Relaxed structures from a DFT study of Na on Ta's site in Ta3N5 (Cmcm)

They can include metastable forms and reference structures, such as a clean host or a free molecule. Learned potentials proposed many of the starting structures, and made any amorphous part.

A periodic cell (N50NaTa29, charge -1, net moment 1 μB), relaxed in HSE06 with forces of up to 0.32 eV/Å left:
80
Lattice="0 -10.2616 0 0 0 10.2984 -9.6807 -5.1308 0" pbc="T T T"
Ta -9.668 -6.639 0.511
Ta -3.854 -11.626 0.626
N -0.002 -7.162 0.554
Ta -5.811 -6.493 0.622
N -5.771 -12.253 0.705
Ta -7.741 -11.682 0.684
N -3.907 -7.132 0.699
Ta -1.929 -6.549 0.686
N -7.736 -7.134 0.773
N -1.939 -2.01 0.767
N -7.745 -9.804 1.208
N -3.869 -9.769 1.225
N -1.934 -4.673 1.208
N -5.813 -4.635 1.222
N -0.034 -10.261 1.858
Na -9.68 -13.312 2.597
Ta -5.788 -13.321 2.58
N -7.58 -12.462 2.576
Ta -7.773 -8.283 2.583
Ta -3.898 -8.195 2.58
N -9.679 -7.836 2.55
N -5.802 -7.511 2.576
N -2.108 -7.322 2.577
Ta -1.912 -3.149 2.577
N -3.874 -2.384 2.575
N -0.021 -0.152 3.095
N -7.749 -9.801 3.944
N -3.864 -9.764 3.93
N -1.927 -4.667 3.944
N -5.814 -4.631 3.933
N -5.774 -12.248 4.445
N -7.743 -7.116 4.369
N -1.934 -1.988 4.373
Ta -7.748 -11.679 4.487
Ta -3.851 -11.619 4.53
N -3.906 -7.126 4.452
Ta -5.82 -6.488 4.529
Ta -1.927 -6.544 4.481
N -0.002 -7.168 4.603
Ta -9.674 -6.508 4.553
Ta -3.913 -8.872 5.749
Ta -7.755 -8.906 5.753
Ta -1.934 -3.771 5.751
Ta -5.773 -3.741 5.751
N -9.679 -8.254 5.923
N -5.842 -8.283 5.938
N -3.838 -3.152 5.933
N -7.7 -13.424 5.958
Ta -0.005 -8.676 5.984
N -1.976 -8.296 5.96
N -9.679 -5.51 6.3
N -7.683 -10.724 6.377
N -3.856 -10.729 6.363
N -5.814 -5.597 6.364
N -2.008 -5.593 6.377
N -5.741 -12.898 7.724
Ta -7.573 -12.194 7.728
Ta -3.798 -12.231 7.723
N -7.786 -7.762 7.727
N -3.932 -7.778 7.727
N -0.001 -7.721 7.738
Ta -5.859 -7.105 7.721
Ta -2.093 -7.055 7.727
Ta -9.667 -7.043 7.681
N -1.889 -2.631 7.726
N -7.65 -10.734 9.07
N -3.849 -10.735 9.087
N -5.816 -5.603 9.085
N -2.031 -5.604 9.076
N -9.675 -5.525 9.205
N -7.703 -13.428 9.498
Ta -0.009 -8.67 9.495
N -9.679 -8.291 9.515
N -5.836 -8.287 9.51
N -1.976 -8.303 9.497
N -3.846 -3.16 9.511
Ta -7.735 -8.924 9.692
Ta -3.911 -8.881 9.703
Ta -5.779 -3.751 9.702
Ta -1.955 -3.785 9.693

A periodic cell (N50NaTa29, charge -1, net moment 1 μB), relaxed in DD-RSH-CAM with forces of up to 0.15 eV/Å left:
80
Lattice="0 -10.2616 0 0 0 10.2984 -9.6807 -5.1308 0" pbc="T T T"
Ta -9.667 -6.647 0.502
Ta -3.853 -11.627 0.629
N -0.003 -7.171 0.558
Ta -5.813 -6.494 0.623
N -5.772 -12.251 0.707
Ta -7.741 -11.687 0.687
N -3.908 -7.133 0.702
Ta -1.929 -6.552 0.689
N -7.737 -7.129 0.779
N -1.939 -2.009 0.771
N -7.751 -9.806 1.206
N -3.872 -9.77 1.226
N -1.929 -4.673 1.209
N -5.81 -4.635 1.221
N -0.041 -10.263 1.877
Ta -5.788 -13.324 2.576
N -7.589 -12.471 2.576
Ta -7.776 -8.284 2.582
Ta -3.901 -8.2 2.578
Na -0.001 -8.185 2.595
N -5.801 -7.511 2.578
N -2.103 -7.33 2.576
Ta -1.912 -3.15 2.579
N 0 -2.713 2.551
N -3.877 -2.385 2.576
N -0.028 -0.168 3.087
N -7.754 -9.799 3.943
N -3.868 -9.765 3.928
N -1.922 -4.667 3.945
N -5.813 -4.63 3.93
N -5.775 -12.25 4.44
N -7.746 -7.115 4.369
N -3.909 -7.128 4.449
N -1.933 -1.987 4.373
Ta -7.751 -11.678 4.481
Ta -3.851 -11.619 4.528
Ta -5.822 -6.484 4.528
Ta -1.927 -6.547 4.474
N -0.003 -7.172 4.588
Ta -9.675 -6.503 4.568
Ta -3.911 -8.872 5.748
Ta -5.773 -3.743 5.75
Ta -7.753 -8.908 5.754
Ta -1.935 -3.771 5.751
N -9.677 -8.252 5.926
N -5.841 -8.28 5.937
N -3.837 -3.149 5.932
N -7.7 -13.422 5.957
Ta -0.006 -8.68 5.976
N -1.974 -8.295 5.959
N -9.679 -5.508 6.324
N -7.684 -10.725 6.375
N -3.853 -10.728 6.362
N -5.813 -5.596 6.364
N -2.009 -5.593 6.373
N -5.739 -12.893 7.722
Ta -7.57 -12.19 7.728
Ta -3.793 -12.228 7.724
N -7.783 -7.76 7.728
N -3.931 -7.775 7.725
N 0.001 -7.71 7.731
Ta -5.858 -7.101 7.722
Ta -2.092 -7.052 7.724
Ta -9.664 -7.042 7.679
N -1.886 -2.63 7.729
N -7.65 -10.73 9.072
N -3.845 -10.734 9.089
N -5.813 -5.6 9.087
N -2.031 -5.603 9.076
N -9.673 -5.515 9.215
N -7.7 -13.427 9.493
Ta -0.008 -8.661 9.478
N -9.678 -8.287 9.522
N -5.835 -8.286 9.511
N -1.975 -8.302 9.492
N -3.845 -3.159 9.512
Ta -7.731 -8.923 9.693
Ta -3.91 -8.88 9.703
Ta -1.958 -3.787 9.695
Ta -5.78 -3.749 9.701

A periodic cell (N50NaTa29, charge -1, atomic moments summing to 0.7 μB), relaxed in r2SCAN with forces of up to 1.49 eV/Å left:
80
Lattice="0 -10.2616 0 0 0 10.2984 -9.6807 -5.1308 0" pbc="T T T"
Ta -9.667 -6.64 0.502
Ta -3.856 -11.624 0.634
N -0.002 -7.162 0.567
Ta -5.808 -6.491 0.628
N -5.778 -12.239 0.706
Ta -7.747 -11.685 0.693
N -3.9 -7.123 0.701
Ta -1.923 -6.548 0.693
N -7.733 -7.113 0.776
N -1.939 -1.992 0.768
N -7.751 -9.802 1.217
N -3.874 -9.768 1.236
N -1.928 -4.669 1.218
N -5.807 -4.633 1.23
N -0.037 -10.227 1.856
Ta -5.794 -13.322 2.577
N -7.613 -12.488 2.578
Ta -7.772 -8.273 2.583
Ta -3.894 -8.197 2.58
Na -0.004 -8.163 2.597
N -9.679 -7.824 2.551
N -5.802 -7.51 2.58
N -2.077 -7.346 2.578
Ta -1.913 -3.139 2.58
N -3.874 -2.385 2.577
N -0.025 -0.126 3.071
N -7.75 -9.794 3.936
N -3.872 -9.762 3.922
N -1.926 -4.662 3.938
N -5.809 -4.626 3.923
N -5.781 -12.237 4.444
N -7.745 -7.094 4.371
N -1.93 -1.967 4.375
Ta -7.755 -11.674 4.478
Ta -3.854 -11.616 4.525
N -3.901 -7.115 4.452
Ta -5.817 -6.48 4.524
Ta -1.922 -6.542 4.472
N -0.003 -7.162 4.582
Ta -9.674 -6.489 4.56
Ta -7.757 -8.911 5.758
Ta -3.913 -8.875 5.756
Ta -1.933 -3.772 5.755
Ta -5.773 -3.746 5.758
N -5.844 -8.289 5.929
N -9.679 -8.248 5.908
N -3.837 -3.158 5.925
N -7.703 -13.437 5.953
Ta -0.006 -8.692 5.96
N -1.973 -8.311 5.956
N -9.679 -5.516 6.33
N -7.699 -10.73 6.383
N -3.857 -10.731 6.372
N -5.809 -5.599 6.374
N -1.997 -5.597 6.381
N -5.742 -12.91 7.723
Ta -7.589 -12.204 7.73
Ta -3.8 -12.239 7.725
N -7.783 -7.777 7.728
N -3.931 -7.794 7.726
N 0 -7.711 7.734
Ta -5.854 -7.112 7.723
Ta -2.075 -7.068 7.726
Ta -9.665 -7.048 7.676
N -1.888 -2.646 7.729
N -7.656 -10.737 9.07
N -3.848 -10.737 9.082
N -5.809 -5.603 9.08
N -2.027 -5.609 9.072
N -9.673 -5.526 9.193
N -7.704 -13.443 9.5
Ta -0.008 -8.681 9.491
N -9.678 -8.294 9.53
N -5.836 -8.294 9.518
N -1.975 -8.317 9.498
N -3.846 -3.167 9.519
Ta -7.735 -8.926 9.692
Ta -3.912 -8.884 9.698
Ta -5.78 -3.752 9.696
Ta -1.956 -3.79 9.693
